Computed values

With LDA, we obtain for zinc-blende ZnS (space group F-43m) a calculated minimum direct band gap of 1.935 eV. In experiments on it, the band gap is 3.7 eV (zincblende, 300 K).
With r2SCAN, we obtain for chalcopyrite AgGaSe<sub>2</sub> (space group I-42d) a calculated minimum direct band gap of 0.706 eV. In experiments on it, the band gap is 1.76 eV (single crystal, 295 K, optical absorption edge).
With PBE, we obtain for β-NaFeO2-type ZnGeN<sub>2</sub>(010) (9.6-Å-thick slab) a calculated minimum direct band gap of 1.710 eV. Measurements on bulk ZnGeN2 (orthorhombic, Pna21) find a band gap of 3.3 eV.
Calculations on YScInN<sub>3</sub> (space group I4mm) with HSE06 yield a calculated minimum direct band gap of 1.777 eV.
Calculations on the (10-10) surface of GaAl5N6 (space group P31m) (4.7 Å film) with GLLB-SC yield a calculated minimum direct band gap of 4.503 eV.
Calculations on a freestanding sheet of MoAsF (space group R3m) (2 monolayers) with PBE yield a calculated minimum direct band gap of 1.083 eV.
Calculations on a freestanding sheet of GaTeCl (space group Pnnm) (1-layer) with r2SCAN+D3(BJ)-ATM yield a calculated minimum direct band gap of 2.896 eV.
With PBE, we obtain for Ga<sub>2</sub>AlP<sub>3</sub>(100) (space group Imm2) (5.8-Å-thick slab) a calculated minimum direct band gap of 0.706 eV.
Calculations on ordered Mg<sub>0.5</sub>Zn<sub>0.5</sub>Te (space group P3m1) with HSE06@PBE yield a calculated minimum direct band gap of 2.177 eV.
Calculations on ScAlN2 (space group P4/mmm) with HSEsol yield a calculated minimum direct band gap of 1.734 eV.
Calculations on a sheet of HfPtS4 (space group P2/m) (1 layer) with rev-vdW-DF2 yield a calculated minimum direct band gap of 1.130 eV.
Calculations on a (0001)-oriented film of Ge<sub>3</sub>N<sub>4</sub> (approximately 8 Å thick, with P on the outermost N sites) with HSE06@PBE yield a calculated minimum direct band gap of 2.087 eV.
Calculations on a freestanding sheet of alpha-GeSe (2 monolayers) with LDA yield a calculated minimum direct band gap of 0.707 eV. Experiment gives GeSe (Pnma) a smallest direct gap of 1.52 eV (nanostructure, 4 layers, diffuse reflectance).
With r2SCAN, we obtain for zinc-blende MgO(110) (16.3-Å-thick slab) a calculated minimum direct band gap of 3.811 eV. In experiments on bulk MgO (rock salt, Fm-3m), the band gap is 7.83 eV.
With HSE06, we obtain for a sheet of GeBiSbTe4 (space group R3m) (2 layers) a calculated minimum direct band gap of 0.779 eV. In the lab, bulk GeBiSbTe4 (trigonal, R-3m) shows a band gap of 0.2 eV.
Calculations on the (11-20) surface of wurtzite SiGe (space group P63mc) (3.9 Å film, hydrogen-capped) with HSE06@PBE yield a calculated minimum direct band gap of 4.083 eV.
With PBE, we obtain for the (110) surface of zinc-blende CuCl (space group F-43m) (7.5 Å film) a calculated minimum direct band gap of 1.584 eV. When bulk CuCl (F-43m) is measured, the band gap is 3.4 eV (0 K).
Calculations on the (100) surface of CdZn2S3 (space group I-4m2) (5.9 Å film) with HSE06@PBE yield a calculated minimum direct band gap of 2.967 eV.
Calculations on ordered Mg<sub>0.5</sub>Zn<sub>0.5</sub>Se (space group P3m1) with HSE06@PBE yield a calculated minimum direct band gap of 2.656 eV.
Calculations on In<sub>4</sub>AlP<sub>2</sub>As<sub>3</sub> (space group I-4m2) with PBEsol0 yield a calculated minimum direct band gap of 1.780 eV.
With PBE0@PBE, we obtain for cubic Na3SbSe4 (space group I-43m) a calculated minimum direct band gap of 2.524 eV.
With HSE06@PBE, we obtain for CaCdS<sub>2</sub>O<sub>8</sub>(010) (space group Amm2) (10.4-Å-thick slab) a calculated minimum direct band gap of 5.661 eV.
With PBE, we obtain for CsBrF<sub>6</sub> (space group R-3) a calculated minimum direct band gap of 4.038 eV.
With HSEsol, we obtain for a freestanding sheet of AuTlI<sub>4</sub> (space group P2<sub>1</sub>/c) (1-layer) a calculated minimum direct band gap of 1.378 eV.
Calculations on KLaTiO<sub>4</sub>(100) (space group P4/nmm) (3.8-Å-thick slab) with HSE06 yield a calculated minimum direct band gap of 5.054 eV. In experiments on bulk KLaTiO4 (P4/nmm), the band gap is 4.09 eV (powder).
Calculations on a freestanding sheet of ordered WS<sub>0.5</sub>Se<sub>1.5</sub> (space group P2/m) (2 monolayers) with PBE+D3(BJ) yield a calculated minimum direct band gap of 1.380 eV.
Calculations on ZB InP(110) (8.4-Å-thick slab) with HSEsol yield a calculated minimum direct band gap of 1.897 eV. In experiments on bulk InP (zincblende, F-43m), the band gap is 1.34 eV (300 K, direct).
With HSEsol, we obtain for YSc<sub>2</sub>InN<sub>4</sub>(100) (space group I-4m2) (11.6-Å-thick slab) a calculated minimum direct band gap of 1.927 eV.
With LAK, we obtain for Ta<sub>2</sub>O<sub>5</sub>(010) (space group Cmmm) (13.1-Å-thick slab) a calculated minimum direct band gap of 2.650 eV. Measurements on bulk Ta2O5 (Amm2) find a band gap of 4.0 eV (powder, diffuse reflectance).
Calculations on ordered AlP<sub>0.5</sub>As<sub>0.5</sub>(11-20) (space group R3m) (7.9-Å-thick slab) with PBE0@PBE yield a calculated minimum direct band gap of 2.936 eV.
With r2SCAN, we obtain for a freestanding sheet of ordered Sb<sub>2</sub>Se<sub>1.5</sub>Te<sub>1.5</sub> (space group Pm) (1-layer) a calculated minimum direct band gap of 1.061 eV.
Calculations on a freestanding sheet of α-SnO (space group P4/nmm) (1-layer) with PBE+D3 yield a calculated minimum direct band gap of 3.220 eV. Measurements on bulk SnO (P4/nmm) find a smallest direct gap of 2.27 eV.